When TiAsTe (Immm, orthorhombic) is calculated with r2SCAN, the phonon-limited resistivity at 300 K along the best direction is 33.46 μΩ cm, the ratio of the highest to the lowest resistivity by direction is 2.40, the phonon-limited resistivity at 77 K by Ziman's formula in r2SCAN is 6.62 μΩ cm, the rise of the phonon-limited resistivity with temperature at 300 K in r2SCAN is 0.38 % per K, the Drude lifetime of the electrons at 300 K in r2SCAN is 38.6 fs and the plasma energy in r2SCAN is 1.57 eV.

When Li2PdPt (P-3m1, trigonal) is calculated with r2SCAN, the phonon-limited resistivity at 300 K along the best direction is 3.22 μΩ cm, the ratio of the highest to the lowest resistivity by direction is 3.66, the phonon-limited resistivity at 77 K by Ziman's formula in r2SCAN is 0.70 μΩ cm, the rise of the phonon-limited resistivity with temperature at 300 K in r2SCAN is 0.36 % per K, the Drude lifetime of the electrons at 300 K in r2SCAN is 27.6 fs and the plasma energy in r2SCAN is 6.46 eV.

We ran PBEsol on Sc4SnN3 (P3m1) and found that its phonon-limited resistivity at 300 K along the best direction is 11.14 μΩ cm, its ratio of the highest to the lowest resistivity by direction is 6.53 and its resistivity at 300 K of a square wire 8 nm wide is 25.0 μΩ cm.

When K5H2 (R-3m) is calculated with r2SCAN, the phonon-limited resistivity at 300 K along the best direction is 5.39 μΩ cm, the ratio of the highest to the lowest resistivity by direction is 781.45, the phonon-limited resistivity at 77 K by Ziman's formula in r2SCAN is 1.28 μΩ cm, the rise of the phonon-limited resistivity with temperature at 300 K in r2SCAN is 0.41 % per K, the Drude lifetime of the electrons at 300 K in r2SCAN is 74.1 fs and the plasma energy in r2SCAN is 2.86 eV.

When cubic ReO3 is calculated with r2SCAN, the phonon-limited resistivity at 300 K along the best direction is 5.96 μΩ cm, the ratio of the highest to the lowest resistivity by direction is 1.00, the phonon-limited resistivity at 77 K by Ziman's formula in r2SCAN is 0.34 μΩ cm, the rise of the phonon-limited resistivity with temperature at 300 K in r2SCAN is 0.56 % per K, the Drude lifetime of the electrons at 300 K in r2SCAN is 23.8 fs and the plasma energy in r2SCAN is 5.88 eV. Experiment gives ReO3 (Pm-3m) a plasma energy of 5.5 eV.

When InPb (P4/nmm, tetragonal) is calculated with r2SCAN, the phonon-limited resistivity at 300 K along the best direction is 24.22 μΩ cm, the ratio of the highest to the lowest resistivity by direction is 1.30, the phonon-limited resistivity at 77 K by Ziman's formula in r2SCAN is 6.38 μΩ cm, the rise of the phonon-limited resistivity with temperature at 300 K in r2SCAN is 0.34 % per K, the Drude lifetime of the electrons at 300 K in r2SCAN is 2.7 fs and the plasma energy in r2SCAN is 8.36 eV.

We ran PBEsol on CaZn (Cmcm, orthorhombic) and found that its phonon-limited resistivity at 300 K along the best direction is 12.08 μΩ cm, its ratio of the highest to the lowest resistivity by direction is 2.67, its phonon-limited resistivity at 77 K by Ziman's formula is 3.60 μΩ cm, its rise of the phonon-limited resistivity with temperature at 300 K is 0.35 % per K, its Drude lifetime of the electrons at 300 K is 10.7 fs and its plasma energy in PBEsol is 4.96 eV.

We ran PBEsol on inverse perovskite Sc3InN and found that its phonon-limited resistivity at 300 K along the best direction is 19.54 μΩ cm, its ratio of the highest to the lowest resistivity by direction is 1.00, its phonon-limited resistivity at 77 K by Ziman's formula is 1.46 μΩ cm, its rise of the phonon-limited resistivity with temperature at 300 K is 0.43 % per K, its Drude lifetime of the electrons at 300 K is 28.4 fs and its plasma energy in PBEsol is 2.97 eV.

We ran PBEsol on CuS (P-3m1, trigonal) and found that its phonon-limited resistivity at 300 K along the best direction is 25.15 μΩ cm, its ratio of the highest to the lowest resistivity by direction is 1.85, its phonon-limited resistivity at 77 K by Ziman's formula is 5.03 μΩ cm, its rise of the phonon-limited resistivity with temperature at 300 K is 0.37 % per K, its Drude lifetime of the electrons at 300 K is 11.8 fs and its plasma energy in PBEsol is 3.73 eV. In experiments on CuS (P63/mmc), the plasma energy is 4.02 eV (nanostructure, Drude fit).

We ran r2SCAN on Li2PtH2 (I4/mmm, tetragonal) and found that its phonon-limited resistivity at 300 K along the best direction is 2.67 μΩ cm, its ratio of the highest to the lowest resistivity by direction is 42.35, its phonon-limited resistivity at 77 K by Ziman's formula in r2SCAN is 0.71 μΩ cm, its rise of the phonon-limited resistivity with temperature at 300 K in r2SCAN is 0.45 % per K, its Drude lifetime of the electrons at 300 K in r2SCAN is 49.5 fs and its plasma energy in r2SCAN is 4.42 eV.

We ran PBEsol on PtAl5 (I4/mcm, tetragonal) and found that its phonon-limited resistivity at 300 K along the best direction is 7.92 μΩ cm, its ratio of the highest to the lowest resistivity by direction is 3.47, its phonon-limited resistivity at 77 K by Ziman's formula is 1.76 μΩ cm, its rise of the phonon-limited resistivity with temperature at 300 K is 0.39 % per K, its Drude lifetime of the electrons at 300 K is 18.2 fs and its plasma energy in PBEsol is 4.22 eV.

We ran PBEsol on Sr2PtH6 (Fm-3m) and found that its phonon-limited resistivity at 300 K along the best direction is 110.31 μΩ cm, its ratio of the highest to the lowest resistivity by direction is 1.00, its phonon-limited resistivity at 77 K by Ziman's formula is 17.50 μΩ cm, its rise of the phonon-limited resistivity with temperature at 300 K is 0.51 % per K, its Drude lifetime of the electrons at 300 K is 9.7 fs and its plasma energy in PBEsol is 2.13 eV.

When SrGa2 (P6/mmm) is calculated with r2SCAN, the phonon-limited resistivity at 300 K along the best direction is 22.14 μΩ cm, the ratio of the highest to the lowest resistivity by direction is 2.44, the phonon-limited resistivity at 77 K by Ziman's formula in r2SCAN is 4.95 μΩ cm, the rise of the phonon-limited resistivity with temperature at 300 K in r2SCAN is 0.35 % per K, the Drude lifetime of the electrons at 300 K in r2SCAN is 11.8 fs and the plasma energy in r2SCAN is 3.89 eV.

We ran PBEsol on BaAcSb (I4/mmm, tetragonal) and found that its phonon-limited resistivity at 300 K along the best direction is 71.54 μΩ cm, its ratio of the highest to the lowest resistivity by direction is 4.47, its phonon-limited resistivity at 77 K by Ziman's formula is 22.24 μΩ cm, its rise of the phonon-limited resistivity with temperature at 300 K is 0.34 % per K, its Drude lifetime of the electrons at 300 K is 9.1 fs and its plasma energy in PBEsol is 2.36 eV.

When LiPt3Sn2 (R-3m, rhombohedral) is calculated with r2SCAN, the phonon-limited resistivity at 300 K along the best direction is 10.31 μΩ cm.

We ran PBEsol on ScCo2Si2 (I4/mmm) and found that its phonon-limited resistivity at 300 K along the best direction is 10.56 μΩ cm, its ratio of the highest to the lowest resistivity by direction is 2.14 and its resistivity at 300 K of a square wire 8 nm wide is 20.1 μΩ cm.

We ran PBEsol on ScTi2N3 (P-3m1, trigonal) and found that its phonon-limited resistivity at 300 K along the best direction is 19.33 μΩ cm, its ratio of the highest to the lowest resistivity by direction is 1.42, its phonon-limited resistivity at 77 K by Ziman's formula is 1.21 μΩ cm, its rise of the phonon-limited resistivity with temperature at 300 K is 0.47 % per K, its Drude lifetime of the electrons at 300 K is 8.1 fs and its plasma energy in PBEsol is 5.31 eV.

We ran PBEsol on MoN (P63/mmc, hexagonal) and found that its phonon-limited resistivity at 300 K along the best direction is 11.57 μΩ cm, its ratio of the highest to the lowest resistivity by direction is 3.82, its phonon-limited resistivity at 77 K by Ziman's formula is 1.40 μΩ cm, its rise of the phonon-limited resistivity with temperature at 300 K is 0.43 % per K, its Drude lifetime of the electrons at 300 K is 6.9 fs and its plasma energy in PBEsol is 6.82 eV.

We ran PBEsol on ThPo (Pm-3m, cubic) and found that its phonon-limited resistivity at 300 K along the best direction is 8.74 μΩ cm, its ratio of the highest to the lowest resistivity by direction is 1.00, its phonon-limited resistivity at 77 K by Ziman's formula is 1.79 μΩ cm, its rise of the phonon-limited resistivity with temperature at 300 K is 0.34 % per K, its Drude lifetime of the electrons at 300 K is 34.6 fs and its plasma energy in PBEsol is 4.02 eV.

When CaNi2Zn3 (P6/mmm, hexagonal) is calculated with PBEsol, the phonon-limited resistivity at 300 K along the best direction is 6.57 μΩ cm, the ratio of the highest to the lowest resistivity by direction is 2.42 and the resistivity at 300 K of a square wire 8 nm wide is 12.9 μΩ cm.

When D023-ZrGa3 (I4/mmm, tetragonal) is calculated with PBEsol, the phonon-limited resistivity at 300 K along the best direction is 9.71 μΩ cm, the ratio of the highest to the lowest resistivity by direction is 2.48, the phonon-limited resistivity at 77 K by Ziman's formula is 1.87 μΩ cm, the rise of the phonon-limited resistivity with temperature at 300 K is 0.362 % per K, the Drude lifetime of the electrons at 300 K is 17.0 fs and the plasma energy in PBEsol is 4.87 eV.

When AcAlGe2 (P-3m1, trigonal) is calculated with PBEsol, the phonon-limited resistivity at 300 K along the best direction is 39.88 μΩ cm, the ratio of the highest to the lowest resistivity by direction is 5.17, the phonon-limited resistivity at 77 K by Ziman's formula is 10.19 μΩ cm, the rise of the phonon-limited resistivity with temperature at 300 K is 0.35 % per K, the Drude lifetime of the electrons at 300 K is 6.5 fs and the plasma energy in PBEsol is 3.71 eV.

We ran r2SCAN on CaZn5 (P6/mmm, hexagonal) and found that its phonon-limited resistivity at 300 K along the best direction is 9.42 μΩ cm, its ratio of the highest to the lowest resistivity by direction is 1.52, its phonon-limited resistivity at 77 K by Ziman's formula in r2SCAN is 2.24 μΩ cm, its rise of the phonon-limited resistivity with temperature at 300 K in r2SCAN is 0.35 % per K, its Drude lifetime of the electrons at 300 K in r2SCAN is 10.1 fs and its plasma energy in r2SCAN is 6.30 eV.

When CaPdH2 (P4/mmm, tetragonal) is calculated with PBEsol, the phonon-limited resistivity at 300 K along the best direction is 6.10 μΩ cm, the ratio of the highest to the lowest resistivity by direction is 2.46, the phonon-limited resistivity at 77 K by Ziman's formula is 0.89 μΩ cm, the rise of the phonon-limited resistivity with temperature at 300 K is 0.55 % per K, the Drude lifetime of the electrons at 300 K is 18.0 fs and the plasma energy in PBEsol is 5.98 eV.

We ran PBEsol on ZrNbCAs (P-3m1, trigonal) and found that its phonon-limited resistivity at 300 K along the best direction is 17.56 μΩ cm, its ratio of the highest to the lowest resistivity by direction is 1.00, its phonon-limited resistivity at 77 K by Ziman's formula is 1.59 μΩ cm, its rise of the phonon-limited resistivity with temperature at 300 K is 0.43 % per K, its Drude lifetime of the electrons at 300 K is 28.5 fs and its plasma energy in PBEsol is 3.12 eV.

When Li2ZnAl (F-43m) is calculated with PBEsol, the phonon-limited resistivity at 300 K along the best direction is 5.98 μΩ cm, the ratio of the highest to the lowest resistivity by direction is 1.00, the phonon-limited resistivity at 77 K by Ziman's formula is 0.64 μΩ cm, the rise of the phonon-limited resistivity with temperature at 300 K is 0.40 % per K, the Drude lifetime of the electrons at 300 K is 16.1 fs and the plasma energy in PBEsol is 7.12 eV.

We ran PBEsol on SrPdSb (P-6m2, hexagonal) and found that its phonon-limited resistivity at 300 K along the best direction is 16.57 μΩ cm, its ratio of the highest to the lowest resistivity by direction is 4.65, its phonon-limited resistivity at 77 K by Ziman's formula is 4.85 μΩ cm, its rise of the phonon-limited resistivity with temperature at 300 K is 0.34 % per K, its Drude lifetime of the electrons at 300 K is 10.1 fs and its plasma energy in PBEsol is 4.64 eV.

We ran r2SCAN on LiCa2Al3 (R-3m) and found that its phonon-limited resistivity at 300 K along the best direction is 17.24 μΩ cm, its ratio of the highest to the lowest resistivity by direction is 2.17, its phonon-limited resistivity at 77 K by Ziman's formula in r2SCAN is 2.46 μΩ cm, its rise of the phonon-limited resistivity with temperature at 300 K in r2SCAN is 0.38 % per K, its Drude lifetime of the electrons at 300 K in r2SCAN is 9.7 fs and its plasma energy in r2SCAN is 4.91 eV.

We ran PBEsol on Ca2TlN (Cmcm) and found that its phonon-limited resistivity at 300 K along the best direction is 46.81 μΩ cm, its ratio of the highest to the lowest resistivity by direction is 47.90, its phonon-limited resistivity at 77 K by Ziman's formula is 19.34 μΩ cm, its rise of the phonon-limited resistivity with temperature at 300 K is 0.343 % per K, its Drude lifetime of the electrons at 300 K is 5.7 fs and its plasma energy in PBEsol is 3.19 eV.

We ran PBEsol on LaMgNi3Cu (R3m, rhombohedral) and found that its phonon-limited resistivity at 300 K along the best direction is 19.60 μΩ cm, its ratio of the highest to the lowest resistivity by direction is 1.70, its phonon-limited resistivity at 77 K by Ziman's formula is 4.47 μΩ cm, its rise of the phonon-limited resistivity with temperature at 300 K is 0.36 % per K, its Drude lifetime of the electrons at 300 K is 38.7 fs and its plasma energy in PBEsol is 2.16 eV.

We ran PBEsol on LaIr2Ge2 (I4/mmm, tetragonal) and found that its phonon-limited resistivity at 300 K along the best direction is 10.90 μΩ cm, its ratio of the highest to the lowest resistivity by direction is 3.35 and its resistivity at 300 K of a square wire 8 nm wide is 18.1 μΩ cm.

When NaTl-type LiZn is calculated with PBEsol, the phonon-limited resistivity at 300 K along the best direction is 7.25 μΩ cm, the ratio of the highest to the lowest resistivity by direction is 1.00, the phonon-limited resistivity at 77 K by Ziman's formula is 1.05 μΩ cm, the rise of the phonon-limited resistivity with temperature at 300 K is 0.38 % per K, the Drude lifetime of the electrons at 300 K is 10.7 fs and the plasma energy in PBEsol is 7.94 eV.